DFT results

Ir4SiGe in P-6m2 / DFT (PBE) (remark: doubtful: it includes the strain energy of another functional's geometry) / formation energy -0.13 eV per atom
rhombohedral MgSiN₂ in R3m, no. 160 / PET-MAD-S 1.6 (machine-learned potential) (remark: without LO-TO splitting) / highest zone-center phonon 1070 cm⁻¹; vs measured: MgSiN2 (wurtzite-derived orthorhombic, Pna21): highest zone-centre phonon 1026 cm⁻¹ (powder, Raman)
monoclinic TaW₂MoP₄ in Cm, no. 8 / DFT (PBE) / calculated band gap 0.00 eV
monoclinic BiNbBr₈ in C2/m, no. 12 / PET-OMat-S+D3(BJ) (machine-learned potential) / formation energy -1.00 eV per atom